First-principles data

We ran rev-vdW-DF2 on AsSeI (P21/m) (remark: without LO-TO splitting) and found that its highest Γ-point phonon frequency is 237 cm⁻¹.
We ran Stillinger-Weber (force field) on Zn5S2Se2Te (R3m) (+3% biaxial strain in the (10-10) plane, other dimensions held) (remark: without LO-TO splitting) and found that its highest Γ-point phonon frequency is 406 cm⁻¹.
When the Hf-Zr compound HfZr2 (P6/mmm) is calculated with AM05 (remark: without LO-TO splitting), the highest Γ-point phonon frequency is 168 cm⁻¹.
We ran r2SCAN on CdZn3Mg2S2Se4 (P1) (-1.5% biaxial strain in the (100) plane) (remark: without LO-TO splitting) and found that its highest Γ-point phonon frequency is 362 cm⁻¹.
When the magnesium gallium selenide MgGa2Se4 (P-42m) is calculated with PET-OMAD-S+D3(BJ) (machine-learned potential) (remark: without LO-TO splitting), the highest Γ-point phonon frequency is 324 cm⁻¹.
We ran PBEsol on GdOBr (P4/nmm) (remark: without LO-TO splitting) and found that its highest Γ-point phonon frequency is 593 cm⁻¹.
When ordered Sr0.5Ca0.5In2O4 (F-43m) is calculated with r2SCAN (remark: without LO-TO splitting), the highest Γ-point phonon frequency is 613 cm⁻¹.
Experimentally, unstrained YVO4 (I41/a) has a highest zone-centre phonon of 829 cm⁻¹ (Raman). We ran PBEsol on scheelite-type YVO4 (I41/a) (-1% biaxial strain in the (100) plane) (remark: without LO-TO splitting) and found that its highest Γ-point phonon frequency is 839 cm⁻¹.